ordered AlP$_{0.25}$As$_{0.75}$ (space group Amm2), P = 2 GPa; LAK; atomic volume 22.3 Å³ per atom
AgCuSrGeS$_{3}$Se (space group P1); AM05 (remark: doubtful: it includes the strain energy of another functional's geometry); energy relative to the composition-weighted average of SrAg$_{2}$GeS$_{3}$Se and SrCu$_{2}$GeS$_{3}$Se in their P1 forms 6.605 meV/atom
ordered Sn$_{0.875}$Ge$_{0.125}$ (space group Cm), P = 4 GPa; PET-OMat-S (machine-learned potential) (remark: without LO-TO splitting); highest-frequency Γ mode without LO–TO splitting 223 1/cm
AlLuB$_{2}$O$_{6}$ (space group R$\bar{3}$); r²SCAN; average electron effective mass 1.35 m0
ScRbTe$_{2}$ (space group R$\bar{3}$m); GGA-PBEsol; calculated VBM–CBM gap 0.71 eV
Zn$_{4}$SSe$_{2}$Te (space group Pmm2); DFT-LDA; atomic volume 21.9 Å³ per atom
Cu$_{6}$SiO$_{8}$ (space group F$\bar{4}$3m); r²SCAN (remark: without LO-TO splitting); highest-frequency Γ mode without LO–TO splitting 870 1/cm
Cu$_{2}$LiKBr$_{4}$ (space group I222), uniaxial strain ∥ [010]: +1%; PBEsol+D3; atomic volume 24.5 Å³ per atom
CsRbHBr (space group R3m); r2SCAN+D3(BJ)-ATM; static relative permittivity 6.3
CaSc2Rh3 (space group P4/mmm), on the lattice of CaSc2Pt3; r²SCAN; frequency of the lowest Γ-point optical mode (negative values denote imaginary frequencies) 69.56 1/cm
15R-ZnS (space group R3m), +1.2% uniaxial strain along [11-20]; GGA-PBEsol; calculated direct band gap 2.097 eV [expt.: unstrained ZnS (zinc blende, F-43m): band gap 3.68 eV (direct, bulk)]
TiCrCN (space group R3m), P = 7.5 GPa; r2SCAN+rVV10; electronic density of states near the Fermi level (within about 0.2 eV) 0.380 states/eV per atom; average Fermi velocity 3.792 10⁵ m/s; spin polarization P close to the Fermi level 50.72 %; largest on-site spin moment 2.256 μ_B
zinc aluminum selenide (space group P$\bar{4}$2m), uniaxial strain ∥ [110]: -0.75%; r²SCAN; mean lateral strain ε$_{lat}$ 0.172 %
CZTS (space group P$\bar{4}$2m), (001) biaxial strain, ε = -3.6%; r²SCAN; strain energy E$_{s}$ 15.36 meV/atom; mean in-plane stress σ$_{∥}$ (positive = tensile) -3.560 GPa
Sn6SiO8 (space group F-43m), at 2.5 GPa; MACE-MPA-0 (machine-learned potential); atomic volume 17.5 Å³ per atom [expt.: Sn6SiO8 (P63mc) at ambient pressure: volume 18.77 Å³/atom (diffraction)]
AlTi$_{2}$ (space group Immm); mBEEF; electronic density of states near the Fermi level (within about 0.2 eV) 0.689 states/eV per atom; average Fermi velocity 2.583 10⁵ m/s
KLi2SbSe3S (space group Cm); GGA-PBEsol (remark: without LO-TO splitting); highest-frequency Γ mode without LO–TO splitting 357 1/cm
Rh3Pt6ZnCd2 (space group C2/m); r²SCAN; atomic volume 15.2 Å³ per atom
Zn$_{2}$SeSF$_{2}$ (space group P1); r²SCAN; mass density 3.813 g cm⁻³; mean nearest-neighbour (NN) spacing 2.037 Å; average distance d$_{avg}$ from Se to the 3 nearest atoms 2.371 Å; average distance d$_{avg}$ from S to the 3 nearest atoms 2.291 Å
MgAs2 (space group P21/m); GGA-PBEsol; electronic density of states near the Fermi level (within about 0.2 eV) 0.310 states/eV per atom
Sc2CF2 (space group P-3m1); rVV10 (remark: without LO-TO splitting); highest-frequency Γ mode without LO–TO splitting 634 1/cm
ordered Sr$_{0.8}$Ca$_{0.2}$S (space group I4/mmm); GGA-PBEsol; atomic volume 25.8 Å³ per atom
Al$_{4}$Cu (space group R$\bar{3}$m); PET-OMat-S (machine-learned potential); atomic volume 15.3 Å³ per atom
NaCa2SbO (space group P4/mmm); MACE-MPA-0+D3(BJ) (machine-learned potential); frequency of the lowest Γ-point optical mode (negative values denote imaginary frequencies) 117.3 1/cm